DFT results

MoH in P63/mmc
functional: PBE
ΔEf: 0.0 eV atom⁻¹

Lu1 O2 Tl1 in P63/mmc, No. 194
functional: r2SCANh
volume per atom: 16 Å³/atom

K1 O3 Rh1 in Pm-3m, No. 221
functional: r2SCAN
mass density: 5.26 g/cc
crystal binding energy relative to isolated atoms: 3.93 eV atom⁻¹
N(EF): 0.28 per eV per atom

Ca1 N2 Ti1 in P4/nmm, No. 129
functional: r2SCAN
ΔEf: -1.6 eV atom⁻¹

Ga3 Sr2 in Cmcm, No. 63
functional: r2SCAN
magnetization M: 0.0 μ_B/atom

Ba2 I6 Sr1 in P-3, No. 147
functional: HSE06
calculated Eg: 4.5 eV

Ti1 V1 in P4/nmm, No. 129
functional: PBE
magnetization M: 0.0 μ_B/atom

Fe1 O6 Ra2 W1 in I4/mmm, No. 139
functional: r2SCAN
magnetization M: 0.0 μ_B/atom

As1 Ir1 Li1 in Pnma, No. 62, spin polarization neglected
functional: r2SCAN
volume per atom: 16 Å³/atom

BaCdS2 in Pnma
functional: an optimally tuned hybrid with spin-orbit coupling
calculated Eg: 3.2 eV

I2 N8 Rb4 in Amm2, No. 38
functional: r2SCAN+rVV10
ΔEf: -0.6 eV atom⁻¹

Cu1 I6 Nb1 in P2/m, No. 10
functional: r2SCAN+rVV10
magnetization M: 0.0 μ_B/atom

Cr1 Mn2 O6 in C2/m, No. 12
functional: r2SCAN
ΔEf: -2.0 eV atom⁻¹

K1 Mo1 O6 V1 in Pnma, No. 62
functional: evGW0
calculated Eg: 5.6 eV

Ir3 Os3 Ta2 in P63/mmc, No. 194
functional: r2SCAN
magnetization M: 0.0 μ_B/atom

ZrNb3 in P4/nmm
functional: r2SCAN
magnetization M: 0.0 μ_B/atom

Re1 S6 Ta3 in P63/mcm, No. 193
functional: r2SCAN
mass density: 8.89 g/cc
energy relative to the most stable decomposition products: 57 meV/atom
crystal binding energy relative to isolated atoms: 5.97 eV atom⁻¹
N(EF): 0.23 per eV per atom

Li2SrBeF6 in P1
functional: HSE06
calculated direct gap Eg^dir: 9.16 eV
mass density: 3.07 g/cc
energy relative to the most stable decomposition products: 64 meV/atom

B1 Co1 W1 in Pnma, No. 62
functional: r2SCAN
ΔEf: -0.4 eV atom⁻¹

LiP in Pna21
functional: r2SCAN
ΔEf: -0.6 eV atom⁻¹

Cu2 O3 in R-3c, No. 167
functional: r2SCAN+rVV10
volume per atom: 9 Å³/atom

Cs6 Eu1 Te4 in P-43m, No. 215
functional: PBE
mass density: 3.43 g/cc
energy relative to the most stable decomposition products: 78 meV/atom
crystal binding energy relative to isolated atoms: 2.53 eV atom⁻¹

α-VO(SO4) in P4/n, No. 85
functional: r2SCAN+U+rVV10
avg. E_bind of interstitial Li: 2.44 eV atom⁻¹
volume expansion upon Li insertion: 8.4 %
average Li intercalation voltage: 2.44 V
E_hull of the Li-filled phase (that phase excluded from the hull): 123 meV/atom
gravimetric capacity when filled with Li: 158 mAh/g
average voltage V_ave on Li uptake: 2.44 V

Cs1 Se1 in Immm, No. 71
functional: r2SCAN
magnetization M: 0.0 μ_B/atom

AgOsF6 in R-3
functional: r2SCAN
rigidity modulus: 6 GPa
Young's modulus: 16 GPa

MnNb2TeS3 in Cc
functional: r2SCAN+rVV10
largest atom-resolved magnetic moment: 4.11 μ_B
magnetic polarization J: 0.00 T
energy by which FM order is favored over the best competing order: -19.4 meV per magnetic atom

Pd2BrCl3 in P1
functional: r2SCAN+rVV10
ΔEf: -0.6 eV atom⁻¹

B2 Mg1 Mn2 O6 in P21212, No. 18
functional: r2SCAN
ΔEf: -2.5 eV atom⁻¹

La2 Sn1 Te3 in P-4m2, No. 115
functional: r2SCAN
volume per atom: 32 Å³/atom

Ba1 Ge2 Ru2 in Fddd, No. 70
functional: r2SCAN
ΔEf: -0.5 eV atom⁻¹

Ir1 Sn1 Ta1 in F-43m, No. 216, start: r²SCAN
functional: GW (G0W0 from r2SCAN)
calculated Eg: 1.4 eV
experiment: optical gap 2.4 eV (diffuse reflectance)

Na4 O4 Sn1 in P-1, No. 2
functional: HSE06
calculated direct gap Eg^dir: 3.77 eV